| crystal | space group | system | experimental value | theory | remark | ionization energy [eV] |
|---|---|---|---|---|---|---|
| ZrSnSSe3 | Cm | sheet, 1 layer | - | r2SCAN meta-GGA | - | 6.31 |
| Sb2Se3 | Pnma | freestanding sheet, 2 layers | Sb2Se3 (orthorhombic, Pbnm setting, Pnma): ionisation energy 5.13 eV ((100) face, XPS valence band edge and secondary electron cut-off) | r²SCAN+D4 | - | 5.13 |
| W2Se3S | Cm | sheet, 1 layer | - | HSE06@PBE | doubtful | 5.58 |
| cristobalite SiO2 | P41212 | (001) slab, 7.0 Å film | SiO2 (amorphous): ionisation energy 9.4 eV | DFT-LDA | - | 8.37 |
| GaIn2NAs2 | Imm2 | (100) slab, 7.8 Å film | - | r2SCAN meta-GGA | - | 5.15 |
| 1T-SnSSe | - | freestanding sheet, 2 layers | - | PBE+D3 | doubtful | 5.87 |
| MgSiO3 | - | film, in (001) orientation,, about 7 Å thick, with Se for the outermost O | - | vdW-DF-C09 | - | 4.98 |
| ordered MgSe0.75Te0.25 | Cm | (010) slab, 10.8 Å film | - | DFT-LDA | - | 6.21 |
| Bi2Sb2Se3Te3 | Pm | freestanding sheet, 1 layer | - | PBE+D4 | doubtful | 4.87 |
| HfZrS6 | Pm | sheet, 1 layer | - | PBE0@PBE | doubtful | 6.89 |
| In2Sc2YN5 | Imm2 | (010) slab, 6.9 Å film | - | PBEsol0 | - | 4.78 |
| rock-salt CdSe | - | (110) slab, 4.0 Å film | CdSe (phase not stated): ionisation energy 6.62 eV (single crystal, (110) face, 1x1 surface) | r2SCAN meta-GGA | - | 5.42 |
| ordered Sb2S1.5Se1.5 | - | freestanding sheet | - | DFT-LDA | - | 5.47 |
| BiCoTi | F-43m | (110) slab, 8.4 Å film | - | DFT-LDA | - | 4.49 |
| AlYScN3 | P3m1 | (11-20) slab, 9.5 Å film | - | DFT (PBEsol) | - | 3.16 |
| Pt2S2SeTe | P3m1 | freestanding sheet, 1 layer | - | PBE+D3(BJ) | doubtful | 5.84 |